compound & symmetry & system & experiment & functional & calculated energy band gap [eV] \\
\hline
RhRu$_7$ & P$\bar{6}$m2 & - & - & HSE06 & 0.00 \\
Ga$_4$NAs$_2$P & I$\bar{4}$2m & - & - & HSE06 & 0.96 \\
Al$_2$GaSb$_3$ & P3m1 & external pressure of 2 GPa & - & RS-DDH & 1.10 \\
ScAl2In3Se6 & Cm & - & - & HSE06 & 0.44 \\
Cu$_2$Mo$_3$ & I4/mmm & - & - & r2SCAN+SOC & 0.00 \\
AlPt & P4/nmm & - & AlPt (cubic chiral B20 (FeSi type), P213): band gap = 0 eV (metallic, no gap) & HSE12s & 0.00 \\
Zn$_3$MnBa$_4$Ge$_4$ & I$\bar{4}$2m & - & - & HSEsol & 0.00 \\
Sc$_3$K$_3$Se$_2$STe$_3$ & Cm & - & - & HISS & 1.98 \\
WFe2ScN & P4/mmm & - & - & r²SCAN & 0.00 \\
VTa4NbC6 & P-3m1 & - & - & HISS & 0.00 \\
Ta2V2CN3 & Pmm2 & - & - & SCAN & 0.00 \\
Cd3HgS2Te2 & R3m & - & - & HSE06 & 0.51 \\
RbCsSe & P4/nmm & constrained to the CsKSe lattice & - & HSE06 & 2.88 \\
L12 yttrium trialuminide & Pm$\bar{3}$m & - & - & PBEsol & 0.00 \\
ZrSe$_2$Cl$_2$ & P$\bar{1}$ & - & - & HSE06+D3 & 2.20 \\
BeCd2S3 & P-3m1 & - & - & N12-SX & 1.14 \\
r-BS & R-3m & - & band gap = 3.1 eV (rhombohedral layered r-BS, powder, 300 K, UV-visible absorption spectroscopy) & PBE0 & 3.67 \\
Bi$_2$SnGa$_4$Se & I$\bar{4}$2m & constrained to the Ga$_4$SnSb$_2$Se lattice & - & HSE06 & 0.00 \\
Ca$_3$SSe$_2$ & P$\bar{3}$m1 & external pressure of 1 GPa & - & DD-RSH-CAM & 3.56 \\
cubic inverse perovskite Ca$_3$GeO & - & - & Ca3GeO (Imma): band gap = 0.8 eV (powder, diffuse reflectance) & HSE06 & 0.50 \\
In$_2$BaSe$_4$ & I422 & - & In2BaSe4 (Fddd): band gap = 2.62 eV (single crystal, 11 K, optical energy gap) & HSE06 & 2.87 \\
ScWN3 & Ama2 & - & - & GW (G0W0 from HSE06) & 2.31 \\
LaNi4Si & Cmmm & - & - & HSE12s+SOC & 0.00 \\
chalcopyrite silver gallium ditelluride & - & -2.25% uniaxial deformation along [110], cell otherwise fixed & unstrained AgGaTe2 (chalcopyrite, I-42d): band gap = 1.32 eV (298 K, direct) & PBEsol & 0.37 \\
TiWHf$_2$Si$_4$ & Pmm2 & - & - & r2SCAN+SOC & 0.00 \\
In$_2$KCsO$_2$ & Cm & - & - & rVV10 & 0.68 \\
ZnCuSi & F-43m & - & - & PBEsol & 0.00 \\
GaInTe$_3$ & Cmc2$_1$ & +3% strain applied along the [100] axis & - & r2SCAN+D3(BJ) & 0.62 \\
rhombohedral potassium metaniobate & R3m & +2.4% biaxial strain parallel to (11$\bar{2}$0), zero out-of-plane strain & - & AM05 & 2.26 \\
AgPdSrBa & F$\bar{4}$3m & - & - & HSE06 & 0.00 \\
In$_4$AuCu & P4/mmm & - & - & HSE06 & 0.00 \\
MgSnTe$_2$ & P3m1 & - & - & HSE06 & 0.32 \\